DFT results

MACE-MPA-0+D3(BJ) (machine-learned potential) predicts that Sn3GeS2Se6 (P3m1) (-1.6% biaxial strain in the (0001) plane) (remark: without LO-TO splitting) has an ω_max(Γ) of 326 cm⁻¹. DFT-PBEsol predicts that tetragonal AuY4Zn (#123) (remark: without LO-TO splitting) has an ω_max(Γ) of 145 cm⁻¹. hybrid DFT (HSE06) gives BeCd2O3 (Imm2) (-1.6% biaxial strain in the (001) plane) (remark: without LO-TO splitting) an ω_max(Γ) of 773 cm⁻¹. hybrid DFT (HSE06) gives Tl2H2I3Br (Fmm2) (+1% biaxial strain in the (001) plane, other dimensions held) (remark: without LO-TO splitting) an ω_max(Γ) of 1591 cm⁻¹. HSE06+D3(BJ) gives trigonal HfSe2Te2Ti (#164) (remark: without LO-TO splitting) an ω_max(Γ) of 310 cm⁻¹. rVV10 gives orthorhombic BrLuS (#59) (remark: without LO-TO splitting) an ω_max(Γ) of 314 cm⁻¹. HISS gives Mg3AlN3 (P4/mmm) (remark: without LO-TO splitting) an ω_max(Γ) of 1064 cm⁻¹. r2SCAN+D3(BJ) predicts that rhombohedral germanium diselenide (#166) (remark: doubtful: it relaxed to a cell whose proportions differ from the given one's by over 8%; without LO-TO splitting) has an ω_max(Γ) of 293 cm⁻¹. DFT (r2SCAN) gives hexagonal Cu2Ga3La (#191) ((10-10) biaxial strain, ε = -0.8%) (remark: without LO-TO splitting) an ω_max(Γ) of 243 cm⁻¹. r2SCAN+D3(BJ) predicts that rhombohedral BiO6SbZn2 (#148) (remark: without LO-TO splitting) has an ω_max(Γ) of 668 cm⁻¹. GFN1-xTB (tight binding) gives hexagonal boron phosphide (#187) (uniaxial strain ε = -1% along [1-100]) (remark: without LO-TO splitting) an ω_max(Γ) of 941 cm⁻¹. In experiments on unstrained BP (zinc blende, F-43m), the highest zone-centre phonon is 794 cm⁻¹ (300 K, Raman scattering). DFT (LDA) gives trigonal H6K2Sn (#164) (remark: without LO-TO splitting) an ω_max(Γ) of 1561 cm⁻¹. DFT-PBEsol predicts that SrCaPt3Zn (R3m) (at 20 GPa) (remark: without LO-TO splitting) has an ω_max(Γ) of 309 cm⁻¹. PET-OMat-S (machine-learned potential) gives trigonal HfNTa (#156) (remark: without LO-TO splitting) an ω_max(Γ) of 519 cm⁻¹. HISS+SOC gives tetragonal AlInP2 (#122) ((001) biaxial strain, ε = -3%) (remark: without LO-TO splitting) an ω_max(Γ) of 475 cm⁻¹. DFT (r2SCAN) gives monoclinic Ga2GeN4Zn (#6) (remark: without LO-TO splitting) an ω_max(Γ) of 784 cm⁻¹.